Computed values

## NaZnP (P4/nmm), -1.5% uniaxial strain along [001]
PBE+D3 results
computed minimum direct band gap: 0.912 eV

## ScTaO4 (Cmc21)
DFT-PBEsol results
computed minimum direct band gap: 3.389 eV

## gamma-GaSe, +1.2% biaxial strain in the (0001) plane
HSE06@PBE results
computed minimum direct band gap: 1.380 eV
observed: unstrained GaSe (R3m): band gap = 2.1 eV (Photoluminescence)

## 3R-MoSe2 (R3m), +1.5% biaxial strain in the (0001) plane, other dimensions held
LDA (VWN) results
computed minimum direct band gap: 1.397 eV
observed: unstrained MoSe2 (P63/mmc): smallest direct gap = 1.47 eV (single crystal, optical absorption)